Relaxed structures from a DFT study of Pd on Ga's site in GaSb (F-43m)

They can include metastable forms and reference structures, such as a clean host or a free molecule. Learned potentials proposed many of the starting structures, and made any amorphous part.

A periodic cell (Ga26PdSb27, charge -1, atomic moments summing to 1.2 μB), relaxed in r2SCAN+rVV10:
54
Lattice="9.157 0 -9.157 0 9.157 -9.157 9.157 9.157 0" pbc="T T T"
Ga 12.196 12.16 -18.255
Ga 15.276 15.307 -18.276
Sb 10.689 10.573 -16.775
Sb 13.734 13.735 -16.792
Sb 16.818 16.873 -16.828
Ga 9.12 6.157 -15.277
Ga 9.217 12.162 -15.271
Ga 15.258 12.218 -15.257
Ga 12.208 15.25 -15.263
Ga 12.235 9.175 -15.235
Sb 10.691 7.628 -13.729
Sb 7.633 10.692 -13.728
Sb 13.734 10.69 -13.737
Sb 10.68 13.736 -13.735
Sb 16.792 13.736 -13.734
Sb 13.737 16.771 -13.733
Ga 6.111 6.095 -12.202
Ga 12.19 6.083 -12.188
Ga 9.159 9.154 -12.208
Ga 15.23 9.169 -12.241
Ga 6.123 12.235 -12.19
Ga 12.214 12.218 -12.213
Ga 18.268 12.164 -12.192
Ga 9.197 15.305 -12.198
Sb 10.676 4.52 -10.669
Sb 7.639 7.623 -10.675
Sb 13.729 7.627 -10.689
Sb 16.772 10.565 -10.701
Sb 4.585 10.69 -10.68
Sb 10.681 10.692 -10.682
Sb 13.737 13.735 -10.677
Sb 7.639 13.785 -10.676
Sb 10.64 16.871 -10.655
Pd 9.156 0.07 -9.16
Ga 9.159 6.071 -9.153
Ga 3.034 6.157 -9.188
Ga 6.106 9.153 -9.153
Ga 12.209 9.154 -9.159
Ga 9.156 12.232 -9.157
Ga 15.28 12.164 -9.197
Sb 7.645 4.521 -7.634
Sb 4.584 7.628 -7.623
Sb 10.678 7.624 -7.635
Sb 7.633 10.691 -7.632
Sb 13.728 10.69 -7.632
Sb 10.673 13.784 -7.638
Ga 6.103 0.013 -6.099
Ga 6.124 6.083 -6.122
Ga 9.155 9.153 -6.103
Ga 12.193 12.236 -6.121
Sb 4.578 4.579 -4.578
Sb 7.623 7.627 -4.583
Sb 10.682 10.691 -4.585
Ga 3.057 0.012 -3.054

A periodic cell (Ga26PdSb27, charge +1), relaxed in r2SCAN+rVV10:
54
Lattice="9.157 0 -9.157 0 9.157 -9.157 9.157 9.157 0" pbc="T T T"
Sb 13.739 13.74 -16.788
Sb 16.805 16.91 -16.814
Sb 10.743 10.492 -16.723
Ga 9.153 6.188 -15.27
Ga 9.21 12.149 -15.262
Sb 10.704 7.62 -13.699
Sb 7.642 10.692 -13.697
Sb 13.729 10.735 -13.739
Sb 10.684 13.742 -13.728
Sb 16.788 13.739 -13.738
Sb 13.737 16.762 -13.733
Ga 6.116 6.11 -12.195
Ga 9.163 9.149 -12.189
Ga 12.195 12.232 -12.19
Sb 16.712 10.476 -10.767
Sb 10.663 4.485 -10.659
Sb 7.649 7.61 -10.664
Sb 13.692 7.613 -10.7
Sb 4.618 10.691 -10.671
Sb 10.675 10.693 -10.675
Sb 13.736 13.738 -10.678
Sb 7.646 13.796 -10.669
Sb 10.655 16.91 -10.666
Pd 9.148 0.127 -9.165
Ga 9.159 6.056 -9.154
Ga 15.273 6.183 -9.151
Ga 12.189 9.149 -9.162
Ga 15.274 12.147 -9.176
Ga 9.155 12.24 -9.159
Ga 3.038 6.188 -9.15
Ga 6.127 9.149 -9.149
Ga 3.049 12.15 -9.116
Sb 7.659 4.485 -7.644
Sb 4.62 7.617 -7.609
Sb 10.668 7.608 -7.644
Sb 7.639 10.694 -7.638
Sb 13.696 10.686 -7.636
Sb 10.663 13.79 -7.645
Ga 6.079 0.082 -6.071
Ga 3.031 3.108 -6.124
Ga 6.132 6.045 -6.128
Ga 12.204 6.106 -6.111
Ga 9.151 9.148 -6.124
Ga 6.12 12.23 -6.119
Ga 3.139 9.13 -6.022
Sb 4.579 4.569 -4.579
Sb 7.611 7.617 -4.616
Sb 10.677 10.687 -4.618
Ga 6 9.116 -3.152
Ga 3.084 0.082 -3.077
Ga 6.13 3.106 -3.029
Ga 3.025 6.045 -3.028
Ga 9.169 6.183 -3.045
Ga 9.128 12.149 -3.046

A periodic cell (Ga26PdSb27, charge -3), relaxed in r2SCAN+rVV10 with forces of up to 0.19 eV/Å left:
54
Lattice="9.157 0 -9.157 0 9.157 -9.157 9.157 9.157 0" pbc="T T T"
Ga 12.149 12.138 -18.262
Ga 15.279 15.282 -18.219
Sb 10.56 10.569 -16.912
Sb 13.7 13.693 -16.821
Sb 16.807 16.878 -16.834
Ga 12.14 9.23 -15.333
Ga 9.208 12.134 -15.323
Ga 12.186 15.201 -15.281
Ga 18.205 15.291 -15.308
Ga 15.241 18.231 -15.26
Ga 15.221 12.203 -15.242
Sb 10.662 7.625 -13.789
Sb 13.718 10.62 -13.753
Sb 7.603 10.682 -13.766
Sb 10.644 13.692 -13.77
Sb 16.797 13.709 -13.731
Sb 13.721 16.716 -13.744
Ga 12.227 12.204 -12.253
Ga 12.194 6.144 -12.204
Ga 9.15 9.156 -12.239
Ga 15.301 9.237 -12.167
Ga 6.122 12.228 -12.192
Ga 18.239 12.158 -12.178
Ga 15.265 15.216 -12.21
Ga 9.25 15.281 -12.185
Ga 12.21 18.233 -12.221
Sb 10.688 4.546 -10.703
Sb 7.627 7.621 -10.687
Sb 13.776 7.63 -10.675
Sb 4.552 10.685 -10.706
Sb 10.682 10.688 -10.695
Sb 13.738 13.712 -10.678
Sb 7.633 13.795 -10.677
Sb 10.633 16.88 -10.659
Sb 16.868 10.6 -10.595
Ga 12.168 15.294 -9.267
Ga 9.152 6.064 -9.161
Ga 6.079 9.157 -9.161
Ga 12.229 9.161 -9.16
Ga 9.156 12.237 -9.159
Ga 15.288 12.165 -9.229
Pd 9.13 18.25 -9.178
Sb 7.612 4.546 -7.624
Sb 4.529 7.626 -7.65
Sb 10.676 7.625 -7.638
Sb 7.624 10.689 -7.629
Sb 13.754 10.694 -7.617
Sb 10.675 13.8 -7.642
Ga 6.113 6.145 -6.116
Ga 9.158 9.161 -6.081
Ga 12.188 12.235 -6.124
Sb 4.579 4.601 -4.578
Sb 10.699 10.693 -4.555
Sb 7.641 7.632 -4.533

A periodic cell (Ga26PdSb27, charge -2, atomic moments summing to 0.6 μB), relaxed in r2SCAN+rVV10:
54
Lattice="9.157 0 -9.157 0 9.157 -9.157 9.157 9.157 0" pbc="T T T"
Ga 15.283 15.271 -18.267
Ga 12.175 12.19 -18.246
Sb 16.865 16.795 -16.854
Sb 10.612 10.624 -16.847
Sb 13.724 13.734 -16.792
Ga 12.172 9.234 -15.294
Ga 9.219 12.195 -15.287
Ga 12.215 15.256 -15.256
Ga 18.275 15.269 -15.274
Ga 15.31 18.284 -15.303
Ga 15.239 12.212 -15.243
Sb 10.689 7.633 -13.763
Sb 7.638 10.692 -13.755
Sb 13.732 10.654 -13.737
Sb 10.681 13.734 -13.744
Sb 16.785 13.739 -13.732
Sb 13.734 16.802 -13.736
Ga 12.209 6.126 -12.196
Ga 9.163 9.153 -12.226
Ga 15.298 9.236 -12.177
Ga 6.106 12.201 -12.201
Ga 12.227 12.211 -12.229
Ga 18.252 12.203 -12.188
Ga 9.203 15.268 -12.191
Ga 15.255 15.261 -12.214
Ga 12.164 18.285 -12.164
Sb 10.687 4.562 -10.687
Sb 7.631 7.633 -10.682
Sb 13.773 7.637 -10.684
Sb 4.552 10.69 -10.671
Sb 10.687 10.687 -10.686
Sb 7.627 13.748 -10.686
Sb 13.739 13.739 -10.684
Sb 16.852 10.636 -10.631
Sb 10.608 16.797 -10.612
Ga 9.157 6.087 -9.156
Ga 12.228 9.153 -9.162
Ga 9.161 12.223 -9.152
Ga 15.29 12.198 -9.222
Ga 12.192 15.273 -9.195
Ga 6.088 9.154 -9.149
Sb 7.626 4.562 -7.626
Sb 4.548 7.636 -7.624
Sb 10.682 7.634 -7.631
Sb 7.626 10.688 -7.625
Sb 13.763 10.689 -7.641
Sb 10.694 13.748 -7.62
Ga 6.114 6.126 -6.107
Ga 9.153 9.154 -6.085
Ga 12.215 12.198 -6.105
Sb 4.58 4.585 -4.576
Sb 10.676 10.693 -4.555
Sb 7.63 7.635 -4.545
Pd 9.151 9.154 -0.004

A periodic cell (Ga26PdSb27, atomic moments summing to 0.6 μB), relaxed in r2SCAN+rVV10:
54
Lattice="9.157 0 -9.157 0 9.157 -9.157 9.157 9.157 0" pbc="T T T"
Ga 12.204 12.172 -18.252
Sb 10.691 10.56 -16.768
Sb 13.734 13.745 -16.783
Sb 16.84 16.841 -16.842
Ga 9.144 6.154 -15.266
Ga 9.221 12.176 -15.261
Ga 15.259 12.223 -15.262
Ga 12.242 9.175 -15.228
Sb 10.703 7.623 -13.722
Sb 7.651 10.691 -13.717
Sb 13.729 10.701 -13.74
Sb 10.69 13.745 -13.734
Sb 16.779 13.744 -13.736
Sb 13.736 16.797 -13.734
Ga 15.216 9.169 -12.255
Ga 6.107 6.122 -12.204
Ga 12.191 6.072 -12.187
Ga 9.169 9.147 -12.198
Ga 6.119 12.233 -12.194
Ga 12.21 12.224 -12.209
Ga 18.264 12.18 -12.203
Sb 10.676 4.503 -10.669
Sb 7.65 7.616 -10.666
Sb 13.724 7.622 -10.699
Sb 16.766 10.552 -10.713
Sb 4.595 10.688 -10.661
Sb 10.681 10.693 -10.681
Sb 13.736 13.744 -10.687
Sb 7.636 13.768 -10.679
Sb 10.621 16.839 -10.638
Pd 9.153 0.074 -9.162
Ga 9.16 6.052 -9.154
Ga 3.039 6.157 -9.163
Ga 12.199 9.145 -9.167
Ga 9.157 12.233 -9.156
Ga 15.272 12.176 -9.202
Ga 15.273 6.15 -9.141
Ga 6.117 9.145 -9.145
Sb 7.646 4.503 -7.636
Sb 4.593 7.624 -7.612
Sb 10.667 7.617 -7.643
Sb 7.632 10.692 -7.632
Sb 13.719 10.687 -7.649
Sb 10.679 13.767 -7.632
Ga 6.124 0.059 -6.118
Ga 3.042 3.077 -6.115
Ga 6.127 6.071 -6.123
Ga 12.211 6.12 -6.104
Ga 9.146 9.147 -6.111
Sb 4.579 4.572 -4.577
Sb 7.613 7.621 -4.589
Sb 10.665 10.69 -4.595
Ga 3.037 0.059 -3.033
Ga 9.175 6.145 -3.048

A periodic cell (Ga63PdSb64, charge -1), relaxed in r2SCAN+rVV10:
128
Lattice="-12.2093 0 12.2093 0 12.2093 12.2093 -12.2093 12.2093 0" pbc="T T T"
Ga -15.155 12.207 2.956
Ga -9.147 6.088 3.062
Sb -13.704 13.745 4.547
Sb -4.574 4.577 4.575
Sb -7.63 7.636 4.58
Sb -10.67 10.694 4.554
Ga -6.105 0.008 6.105
Ga -6.104 6.107 6.105
Ga -15.26 9.171 6.097
Ga -9.167 9.17 6.1
Ga -12.202 12.204 6.086
Ga -15.251 15.247 6.087
Sb -7.635 4.578 7.636
Sb -10.684 7.63 7.63
Sb -4.578 7.636 7.631
Sb -13.731 10.69 7.628
Sb -7.625 10.684 7.628
Sb -16.789 13.734 7.633
Sb -10.681 13.736 7.623
Sb -13.735 16.781 7.62
Ga -15.274 6.125 9.147
Ga -3.063 6.085 9.148
Ga -9.169 6.101 9.171
Ga -18.326 9.172 9.162
Ga -12.212 9.156 9.156
Ga -6.094 9.173 9.171
Ga -15.261 12.206 9.159
Ga -9.15 12.213 9.152
Ga -18.338 15.245 9.171
Ga -12.204 15.261 9.152
Ga -12.208 21.349 9.153
Sb -10.69 4.558 10.69
Sb -13.733 7.633 10.687
Sb -7.628 7.632 10.685
Sb -16.793 10.691 10.69
Sb -10.681 10.685 10.682
Sb -4.544 10.696 10.675
Sb -19.881 13.739 10.716
Sb -13.735 13.739 10.684
Sb -7.62 13.736 10.682
Sb -16.801 16.779 10.684
Sb -10.681 16.791 10.684
Sb -13.752 19.82 10.666
Pd -12.208 0.015 12.212
Ga -12.209 6.095 12.21
Ga -15.263 9.156 12.208
Ga -9.156 9.157 12.212
Ga -18.336 12.205 12.218
Ga -12.209 12.209 12.21
Ga -6.082 12.205 12.203
Ga -15.268 15.26 12.216
Ga -9.15 15.26 12.205
Ga -18.312 18.316 12.216
Ga -12.209 18.324 12.211
Ga -15.242 21.365 12.215
Ga -9.176 21.368 12.202
Ga -21.397 15.264 12.277
Sb -13.606 22.842 13.637
Sb -13.729 4.558 13.731
Sb -16.791 7.632 13.734
Sb -10.685 7.633 13.734
Sb -19.875 10.697 13.746
Sb -13.737 10.685 13.738
Sb -7.626 10.691 13.731
Sb -22.949 13.695 13.71
Sb -16.797 13.736 13.739
Sb -10.683 13.739 13.736
Sb -4.537 13.74 13.706
Sb -19.839 16.804 13.745
Sb -13.736 16.79 13.737
Sb -7.618 16.781 13.736
Sb -16.79 19.844 13.737
Sb -10.667 19.823 13.753
Ga -15.251 6.101 15.248
Ga -18.326 9.173 15.249
Ga -21.388 12.288 15.248
Ga -6.081 15.246 15.248
Ga -12.207 9.156 15.264
Ga -6.092 9.173 15.259
Ga -15.267 12.213 15.269
Ga -9.157 12.206 15.261
Ga -24.352 15.282 15.251
Ga -18.322 15.268 15.272
Ga -12.214 15.26 15.269
Ga -21.352 18.337 15.273
Ga -15.265 18.32 15.267
Ga -12.211 21.352 15.267
Sb -16.747 22.917 16.749
Sb -13.735 7.63 16.789
Sb -16.795 10.684 16.791
Sb -10.687 10.691 16.792
Sb -19.831 13.735 16.799
Sb -13.737 13.736 16.799
Sb -7.629 13.735 16.786
Sb -22.878 16.816 16.798
Sb -16.788 16.792 16.79
Sb -10.683 16.782 16.799
Sb -13.739 19.838 16.798
Sb -19.828 19.868 16.797
Ga -15.252 9.17 18.319
Ga -9.158 9.171 18.323
Ga -18.314 12.226 18.314
Ga -12.215 12.205 18.335
Ga -9.167 15.248 18.333
Ga -21.357 15.269 18.308
Ga -15.271 15.268 18.323
Ga -24.412 18.318 18.317
Ga -18.313 18.321 18.315
Ga -12.217 18.317 18.313
Sb -16.796 13.732 19.832
Sb -19.838 16.792 19.841
Sb -13.748 16.813 19.832
Sb -22.887 19.838 19.831
Sb -16.798 19.866 19.834
Sb -13.748 10.692 19.866
Sb -10.713 13.747 19.874
Sb -19.881 22.917 19.881
Ga -15.239 12.286 21.383
Ga -18.303 15.267 21.358
Ga -12.277 15.28 21.381
Ga -21.361 18.32 21.364
Ga -9.263 12.207 21.464
Sb -13.678 13.691 22.924
Sb -16.788 16.804 22.884
Sb -19.837 19.844 22.893
Sb -23.024 22.841 22.991
Ga -15.23 15.263 24.351
Ga -18.315 18.316 24.411

A periodic cell (Ga63PdSb64, charge -2, atomic moments summing to 0.6 μB), relaxed in r2SCAN+rVV10:
128
Lattice="-12.2093 0 12.2093 0 12.2093 12.2093 -12.2093 12.2093 0" pbc="T T T"
Sb -10.682 10.693 4.543
Sb -13.722 13.738 4.545
Sb -4.574 4.579 4.576
Sb -7.633 7.637 4.577
Ga -6.104 6.109 6.106
Ga -9.173 9.176 6.094
Ga -12.207 12.206 6.08
Ga -15.248 15.246 6.09
Sb -7.633 4.58 7.635
Sb -10.683 7.63 7.627
Sb -4.575 7.637 7.635
Sb -13.733 10.687 7.626
Sb -7.625 10.685 7.627
Sb -16.79 13.737 7.631
Sb -10.683 13.735 7.622
Sb -13.736 16.788 7.624
Ga -9.172 6.097 9.173
Ga -12.212 9.153 9.155
Ga -6.09 9.177 9.175
Ga -15.263 12.205 9.157
Ga -9.149 12.215 9.153
Ga -18.333 15.245 9.174
Ga -12.203 15.264 9.152
Ga -15.255 18.313 9.165
Sb -10.685 4.551 10.689
Sb -13.732 7.628 10.688
Sb -7.626 7.631 10.684
Sb -16.793 10.688 10.687
Sb -10.681 10.685 10.682
Sb -4.538 10.691 10.684
Sb -19.879 13.736 10.7
Sb -13.736 13.74 10.684
Sb -7.616 13.735 10.686
Sb -16.796 16.787 10.684
Sb -10.682 16.795 10.685
Sb -13.74 19.852 10.68
Pd -12.208 0.022 12.211
Ga -12.209 6.082 12.211
Ga -15.264 9.154 12.207
Ga -9.153 9.154 12.213
Ga -18.341 12.206 12.213
Ga -12.209 12.209 12.21
Ga -6.075 12.205 12.209
Ga -15.267 15.264 12.217
Ga -9.149 15.263 12.204
Ga -18.313 18.314 12.222
Ga -12.208 18.333 12.211
Ga -21.392 15.249 12.278
Ga -15.24 21.375 12.252
Sb -13.732 4.551 13.734
Sb -16.793 7.631 13.736
Sb -10.685 7.629 13.734
Sb -19.879 10.694 13.738
Sb -13.737 10.685 13.739
Sb -7.624 10.688 13.734
Sb -22.946 13.695 13.695
Sb -16.798 13.734 13.736
Sb -10.682 13.74 13.737
Sb -4.539 13.736 13.723
Sb -19.837 16.798 13.739
Sb -13.735 16.795 13.737
Sb -7.622 16.788 13.738
Sb -16.794 19.839 13.738
Sb -10.678 19.856 13.741
Sb -13.643 22.899 13.652
Ga -15.247 6.097 15.247
Ga -18.328 9.177 15.246
Ga -21.393 12.285 15.239
Ga -6.085 15.245 15.247
Ga -24.355 15.254 15.244
Ga -12.25 21.374 15.247
Ga -15.196 24.376 15.201
Ga -12.206 9.154 15.266
Ga -15.266 12.215 15.27
Ga -9.155 12.205 15.264
Ga -18.324 15.265 15.272
Ga -12.215 15.263 15.27
Ga -21.36 18.316 15.269
Ga -15.268 18.319 15.271
Ga -9.163 18.315 15.256
Ga -18.308 21.366 15.267
Sb -13.735 7.631 16.793
Sb -16.793 10.685 16.793
Sb -10.685 10.688 16.795
Sb -19.834 13.73 16.795
Sb -13.734 13.735 16.803
Sb -7.628 13.738 16.789
Sb -22.89 16.8 16.794
Sb -16.787 16.786 16.79
Sb -10.682 16.789 16.796
Sb -19.838 19.847 16.791
Sb -13.734 19.838 16.797
Sb -16.771 22.903 16.774
Ga -15.245 9.176 18.327
Ga -18.314 12.229 18.315
Ga -12.21 12.205 18.343
Ga -9.17 15.247 18.331
Ga -21.357 15.265 18.305
Ga -15.27 15.265 18.328
Ga -24.406 18.314 18.316
Ga -18.313 18.313 18.315
Ga -12.223 18.314 18.314
Ga -21.362 21.365 18.32
Ga -15.265 21.364 18.31
Ga -18.314 24.415 18.315
Sb -16.791 13.726 19.837
Sb -19.838 16.786 19.842
Sb -13.735 16.799 19.838
Sb -22.891 19.838 19.833
Sb -16.789 19.845 19.841
Sb -13.735 10.69 19.879
Sb -10.695 13.739 19.876
Sb -19.856 22.905 19.857
Ga -15.232 12.283 21.394
Ga -18.3 15.265 21.359
Ga -12.272 15.253 21.388
Ga -21.358 18.319 21.361
Ga -15.267 18.314 21.362
Ga -24.377 21.371 21.384
Ga -18.32 21.365 21.364
Ga -21.431 24.377 21.43
Sb -13.679 13.693 22.939
Sb -16.788 16.797 22.894
Sb -19.833 19.839 22.894
Sb -22.985 22.898 22.977
Ga -15.234 15.247 24.353
Ga -18.314 18.313 24.406
Ga -21.386 21.378 24.377

A periodic cell (Ga63PdSb64, atomic moments summing to 0.6 μB), relaxed in r2SCAN+rVV10:
128
Lattice="-12.2093 0 12.2093 0 12.2093 12.2093 -12.2093 12.2093 0" pbc="T T T"
Ga -6.106 6.105 -0.002
Ga -3.013 0.019 3.014
Ga -3.033 6.066 3.034
Ga -6.096 9.142 3.049
Ga -12.218 9.183 3.042
Sb -4.576 4.566 4.576
Sb -7.629 7.624 4.58
Sb -10.667 10.674 4.583
Sb -13.717 13.732 4.577
Ga -6.105 0.018 6.105
Ga -6.105 6.097 6.105
Ga 0.001 6.106 6.107
Ga -9.159 9.142 6.117
Ga -3.051 9.142 6.094
Ga -15.257 9.165 6.105
Ga -12.2 12.198 6.105
Ga -6.104 12.203 6.106
Ga -15.256 15.257 6.104
Sb -7.633 4.566 7.634
Sb -10.683 7.61 7.644
Sb -4.58 7.624 7.63
Sb -13.728 10.679 7.637
Sb -7.631 10.676 7.633
Sb -16.783 13.729 7.638
Sb -10.682 13.735 7.634
Sb -13.735 16.786 7.629
Ga -9.198 0.02 9.194
Ga -9.176 6.065 9.176
Ga -12.209 9.143 9.165
Ga -6.113 9.143 9.161
Ga -18.315 9.166 9.164
Ga -15.256 12.202 9.163
Ga -9.156 12.206 9.158
Ga -18.317 15.257 9.165
Ga -12.206 15.264 9.158
Ga -15.26 18.314 9.159
Sb -10.7 4.515 10.696
Sb -13.727 7.613 10.691
Sb -7.645 7.612 10.684
Sb -16.781 10.679 10.692
Sb -10.684 10.678 10.685
Sb -4.578 10.679 10.668
Sb -19.844 13.73 10.703
Sb -13.733 13.737 10.685
Sb -7.631 13.735 10.684
Sb -16.79 16.786 10.685
Sb -10.681 16.793 10.685
Sb -13.739 19.845 10.679
Pd -12.211 0.083 12.21
Ga -12.208 6.068 12.211
Ga -6.103 6.106 12.209
Ga -15.253 9.143 12.21
Ga -9.164 9.144 12.212
Ga -21.388 9.189 12.203
Ga -3.027 9.193 12.214
Ga -18.315 12.197 12.22
Ga -12.209 12.206 12.21
Ga -6.103 12.198 12.201
Ga -15.261 15.263 12.212
Ga -9.156 15.262 12.209
Ga -12.208 18.328 12.211
Ga -21.387 15.222 12.259
Sb -13.721 4.515 13.721
Sb -16.774 7.611 13.736
Sb -10.689 7.613 13.732
Sb -13.733 10.678 13.735
Sb -7.636 10.68 13.729
Sb -16.785 13.735 13.737
Sb -10.684 13.736 13.736
Sb -4.572 13.731 13.715
Sb -19.842 16.786 13.743
Sb -13.735 16.793 13.737
Sb -7.628 16.787 13.735
Sb -10.68 19.848 13.741
Sb -16.784 19.85 13.734
Sb -13.651 22.932 13.673
Sb -19.84 10.677 13.751
Sb -22.874 13.615 13.765
Ga -24.367 15.227 15.249
Ga -12.208 9.144 15.256
Ga -6.102 9.168 15.256
Ga -21.318 12.227 15.314
Ga -15.261 12.206 15.263
Ga -9.162 12.202 15.257
Ga -18.31 15.264 15.267
Ga -12.211 15.263 15.263
Ga -6.101 15.256 15.253
Ga -21.358 18.32 15.27
Ga -15.26 18.325 15.261
Ga -9.16 18.314 15.259
Sb -13.735 7.611 16.775
Sb -16.788 10.676 16.787
Sb -10.689 10.679 16.784
Sb -19.809 13.743 16.821
Sb -13.735 13.735 16.787
Sb -7.635 13.729 16.782
Sb -22.885 16.789 16.789
Sb -16.786 16.796 16.787
Sb -10.684 16.788 16.79
Sb -13.734 19.846 16.789
Sb -19.834 19.851 16.791
Sb -16.772 22.896 16.773
Ga -9.16 9.167 18.315
Ga -12.218 12.198 18.316
Ga -21.361 15.265 18.32
Ga -15.265 15.264 18.311
Ga -9.164 15.257 18.316
Ga -18.312 18.322 18.316
Ga -12.214 18.315 18.313
Sb -13.753 10.677 19.837
Sb -16.817 13.742 19.81
Sb -10.703 13.734 19.844
Sb -19.84 16.796 19.844
Sb -13.742 16.79 19.838
Sb -22.893 19.849 19.843
Sb -16.788 19.849 19.842
Sb -19.855 22.896 19.857
Ga -15.306 12.233 21.32
Ga -12.205 9.187 21.383
Ga -12.267 15.229 21.377
Ga -18.315 15.264 21.364
Ga -21.366 18.326 21.37
Ga -15.266 18.316 21.363
Sb -13.75 13.626 22.867
Sb -16.787 16.787 22.888
Sb -19.842 19.849 22.896
Sb -22.968 22.933 22.967
Ga -15.243 15.224 24.363

A periodic cell (Ga63PdSb64, charge -2, atomic moments summing to 0.6 μB), relaxed in r2SCAN+rVV10:
128
Lattice="-12.2093 0 12.2093 0 12.2093 12.2093 -12.2093 12.2093 0" pbc="T T T"
Sb -4.575 4.578 4.576
Sb -7.633 7.634 4.578
Sb -10.681 10.686 4.551
Sb -13.733 13.738 4.55
Ga -6.104 6.105 6.106
Ga -9.167 9.169 6.096
Ga -12.209 12.212 6.081
Ga -15.251 15.247 6.097
Sb -7.634 4.577 7.635
Sb -10.679 7.629 7.629
Sb -4.575 7.633 7.634
Sb -13.732 10.688 7.624
Sb -7.627 10.682 7.629
Sb -16.794 13.738 7.632
Sb -10.681 13.734 7.624
Sb -13.737 16.79 7.628
Ga -9.169 6.095 9.171
Ga -12.213 9.156 9.153
Ga -6.093 9.169 9.169
Ga -15.267 12.208 9.156
Ga -9.152 12.213 9.155
Ga -18.334 15.245 9.175
Ga -12.205 15.265 9.154
Ga -15.252 18.32 9.17
Sb -10.687 4.552 10.689
Sb -13.734 7.627 10.684
Sb -7.627 7.629 10.68
Sb -16.797 10.688 10.688
Sb -10.681 10.681 10.682
Sb -4.547 10.685 10.683
Sb -19.881 13.726 10.69
Sb -13.736 13.738 10.683
Sb -7.62 13.733 10.684
Sb -16.793 16.787 10.683
Sb -10.684 16.792 10.687
Sb -13.731 19.862 10.684
Pd -12.186 0.002 12.189
Ga -12.21 6.088 12.212
Ga -15.267 9.157 12.207
Ga -9.151 9.156 12.214
Ga -18.342 12.21 12.214
Ga -12.209 12.21 12.21
Ga -6.075 12.212 12.211
Ga -15.267 15.264 12.215
Ga -9.15 15.265 12.207
Ga -18.313 18.317 12.218
Ga -12.209 18.332 12.213
Ga -21.402 15.23 12.264
Ga -15.223 21.4 12.255
Sb -13.733 4.556 13.737
Sb -16.794 7.632 13.738
Sb -10.683 7.627 13.736
Sb -19.878 10.684 13.732
Sb -13.737 10.683 13.738
Sb -7.621 10.688 13.733
Sb -22.974 13.69 13.701
Sb -16.796 13.733 13.737
Sb -10.681 13.738 13.738
Sb -4.545 13.737 13.736
Sb -19.838 16.788 13.733
Sb -13.733 16.79 13.735
Sb -7.627 16.79 13.738
Sb -16.781 19.844 13.731
Sb -10.68 19.863 13.733
Sb -13.674 22.976 13.679
Ga -15.249 6.101 15.25
Ga -18.327 9.175 15.25
Ga -21.396 12.263 15.234
Ga -12.251 21.399 15.227
Ga -15.235 24.366 15.239
Ga -12.205 9.157 15.269
Ga -15.265 12.215 15.267
Ga -9.153 12.208 15.267
Ga -6.093 15.247 15.252
Ga -24.364 15.255 15.252
Ga -18.317 15.268 15.267
Ga -12.214 15.263 15.269
Ga -21.358 18.313 15.269
Ga -15.262 18.32 15.263
Ga -9.167 18.321 15.254
Ga -18.303 21.369 15.267
Sb -13.737 7.632 16.795
Sb -16.79 10.684 16.792
Sb -10.686 10.688 16.799
Sb -19.838 13.733 16.787
Sb -13.735 13.733 16.798
Sb -7.631 13.738 16.795
Sb -22.892 16.8 16.798
Sb -16.784 16.789 16.785
Sb -10.681 16.787 16.794
Sb -19.835 19.845 16.787
Sb -13.73 19.844 16.782
Sb -16.79 22.9 16.792
Ga -15.248 9.175 18.329
Ga -18.314 12.22 18.315
Ga -12.212 12.21 18.345
Ga -9.173 15.245 18.334
Ga -21.36 15.269 18.309
Ga -15.265 15.268 18.32
Ga -24.406 18.319 18.318
Ga -18.312 18.315 18.314
Ga -12.216 18.317 18.314
Ga -21.358 21.367 18.322
Ga -15.265 21.369 18.305
Ga -18.314 24.406 18.315
Sb -16.787 13.734 19.839
Sb -19.839 16.787 19.841
Sb -13.732 16.788 19.84
Sb -22.891 19.836 19.836
Sb -16.785 19.844 19.837
Sb -19.834 22.9 19.837
Sb -13.729 10.682 19.88
Sb -10.687 13.726 19.883
Ga -15.232 12.264 21.397
Ga -12.261 15.231 21.403
Ga -18.307 15.27 21.363
Ga -21.361 18.319 21.364
Ga -15.267 18.313 21.36
Ga -24.355 21.377 21.388
Ga -18.32 21.367 21.36
Ga -21.395 24.347 21.397
Sb -16.794 16.798 22.895
Sb -19.834 19.836 22.893
Sb -22.94 22.92 22.941
Sb -13.697 13.69 22.974
Ga -15.246 15.254 24.367
Ga -18.316 18.318 24.407
Ga -21.385 21.379 24.357

A periodic cell (Ga26PdSb27, charge -1), relaxed in r2SCAN+rVV10:
54
Lattice="9.157 0 -9.157 0 9.157 -9.157 9.157 9.157 0" pbc="T T T"
Ga 15.286 15.27 -18.289
Ga 12.179 12.201 -18.246
Sb 16.909 16.733 -16.853
Sb 10.616 10.61 -16.838
Sb 13.726 13.744 -16.784
Ga 6.177 9.161 -15.315
Ga 12.173 9.237 -15.277
Ga 9.225 12.21 -15.28
Ga 15.238 12.207 -15.247
Ga 18.302 15.244 -15.239
Sb 7.658 10.69 -13.751
Sb 10.695 7.633 -13.745
Sb 13.729 10.663 -13.727
Sb 10.688 13.745 -13.735
Sb 16.76 13.742 -13.723
Sb 13.726 16.817 -13.729
Ga 6.086 6.117 -12.197
Ga 12.213 6.12 -12.193
Ga 9.165 9.152 -12.212
Ga 15.295 9.227 -12.193
Ga 12.225 12.222 -12.209
Ga 18.25 12.22 -12.205
Sb 10.687 4.552 -10.688
Sb 7.635 7.631 -10.672
Sb 13.776 7.638 -10.688
Sb 16.862 10.619 -10.659
Sb 4.556 10.692 -10.659
Sb 10.686 10.685 -10.678
Sb 7.61 13.725 -10.7
Sb 13.739 13.745 -10.669
Sb 10.568 16.767 -10.611
Ga 9.16 6.081 -9.157
Ga 12.224 9.144 -9.167
Pd 18.294 9.15 -9.153
Ga 9.158 12.226 -9.157
Ga 15.304 12.198 -9.221
Ga 12.176 15.286 -9.175
Ga 6.091 9.153 -9.147
Sb 13.774 10.673 -7.664
Sb 7.63 4.553 -7.626
Sb 4.542 7.644 -7.624
Sb 10.68 7.626 -7.636
Sb 7.626 10.69 -7.632
Sb 10.7 13.726 -7.612
Ga 3.076 3.036 -6.114
Ga 6.098 6.119 -6.124
Ga 12.211 6.114 -6.097
Ga 9.146 9.147 -6.104
Sb 4.579 4.581 -4.582
Sb 7.616 7.631 -4.571
Sb 10.654 10.7 -4.582
Ga 6.095 3.038 -3.062
Ga 9.159 6.104 -3.054
Ga 2.977 0.035 -2.999
